Calculated properties

crystal & symmetry & method & refr. index & linear birefringence & expt. \\
\hline
tetragonal As$_2$BIn & I$\bar{4}$2d, tetragonal & r2SCAN, of the electrons alone & 3.525 & 0.194 & - \\
rhombohedral MgNiO$_3$ & R$\bar{3}$, rhombohedral & r2SCAN, of the electrons alone, at long wavelengths & 2.690 & 0.397 & - \\
half-Heusler TiIrSb & F-43m & r2SCAN, of the electrons alone, at long wavelengths & 4.030 & 0.000 & - \\
hexagonal CaLiSb & P6$_3$mc, hexagonal & r2SCAN, of the electrons alone, at long wavelengths & 3.059 & 0.274 & - \\
sofiite (Cl$_2$O$_3$SeZn$_2$) & - & r2SCAN, of the electrons alone, at long wavelengths & 1.779 & 0.022 & refractive index 1.709 (sophiite, at 589 nm, least principal value) \\
orthorhombic HoNaO$_6$Ti$_2$ & Pmn2$_1$, orthorhombic & r2SCAN, of the electrons alone, at long wavelengths & 2.344 & 0.109 & - \\
LiLa2SbO6 & R-3 & r2SCAN, of the electrons alone, at long wavelengths & 2.059 & 0.063 & - \\
cubic RuTeTh & F$\bar{4}$3m, cubic & r2SCAN, of the electrons alone, at long wavelengths & 4.401 & 0.000 & - \\
NaLi5Sb2 & R3m & r2SCAN, of the electrons alone, at long wavelengths & 2.944 & 0.014 & - \\
RbBiTi2O6 & R3m & r2SCAN, of the electrons alone, at long wavelengths & 2.380 & 0.301 & - \\
rocksalt BrTl & - & r2SCAN, of the electrons alone & 2.125 & 0.000 & BrTl (Pm-3m): refractive index 2.35 (at 750 nm) \\
double perovskite Ca$_3$O$_6$W & - & HSE06, of the electrons alone, at long wavelengths & 1.948 & 0.033 & - \\
trigonal CuLiP$_2$Th & P3m1, trigonal & r2SCAN, of the electrons alone, at long wavelengths & 3.732 & 0.090 & - \\
trigonal AcLaO$_3$ & P3m1, trigonal & r2SCAN, of the electrons alone, at long wavelengths & 2.077 & 0.009 & - \\
orthorhombic Ag$_2$Cl$_5$K$_3$ & Imm2, orthorhombic & r2SCAN, of the electrons alone, at long wavelengths & 1.686 & 0.057 & - \\
tetragonal Ba$_2$CaF$_8$Pb & I4/mmm, tetragonal & r2SCAN, of the electrons alone, at long wavelengths & 1.578 & 0.004 & - \\
iodosodalite (Al$_3$INa$_4$O$_{12}$Si$_3$) & - & r2SCAN, of the electrons alone, at long wavelengths & 1.533 & 0.000 & - \\
trigonal As$_2$CaO$_6$ & P$\bar{3}$1m, trigonal & r2SCAN, of the electrons alone, at long wavelengths & 1.830 & 0.171 & refractive index 1.635 (at 589 nm, greatest principal value) \\
K2MgCl4 & P21 & r2SCAN, of the electrons alone, at long wavelengths & 1.505 & 0.006 & - \\
hexagonal CsF$_3$Zn & P6$_3$/mmc, hexagonal & r2SCAN, of the electrons alone, at long wavelengths & 1.502 & 0.026 & - \\
Hf3GeO8 & P2 & r2SCAN, of the electrons alone, at long wavelengths & 2.100 & 0.072 & - \\
hexagonal CaO$_{13}$Si$_3$Tb$_4$ & P6$_3$, hexagonal & r2SCAN, of the electrons alone, at long wavelengths & 1.851 & 0.010 & - \\
chalcopyrite AlCuS$_2$ & - & PBEsol, of the electrons alone & 2.629 & 0.014 & refractive index 2.4 (chalcopyrite) \\
Cs2OsWO8 & I-42m & r2SCAN, of the electrons alone, at long wavelengths & 1.756 & 0.109 & - \\
orthorhombic CaF$_6$Pb$_2$ & Immm, orthorhombic & PBEsol, of the electrons alone, at long wavelengths & 1.754 & 0.013 & - \\
monoclinic F$_{20}$GaLu$_3$Zr$_2$ & C2/c, monoclinic & r2SCAN, of the electrons alone, at long wavelengths & 1.486 & 0.009 & - \\
monoclinic Al$_2$Be$_7$S$_{10}$ & C2, monoclinic & r2SCAN, of the electrons alone & 2.218 & 0.013 & - \\
monoclinic Na$_2$O$_{10}$Te$_2$U & C2/m, monoclinic & r2SCAN, of the electrons alone, at long wavelengths & 1.883 & 0.264 & - \\
BaB2O2(OH)2 & C2/m & r2SCAN, of the electrons alone, at long wavelengths & 1.646 & 0.163 & - \\
trigonal La$_4$O$_{15}$SrTi$_4$ & P321, trigonal & r2SCAN, of the electrons alone, at long wavelengths & 2.361 & 0.096 & - \\
trigonal Ac$_2$O$_9$Zr$_3$ & P$\bar{3}$c1, trigonal & r2SCAN, of the electrons alone, at long wavelengths & 2.092 & 0.051 & - \\
orthorhombic AsH$_2$K & Imm2, orthorhombic & r2SCAN, of the electrons alone, at long wavelengths & 1.817 & 0.207 & - \\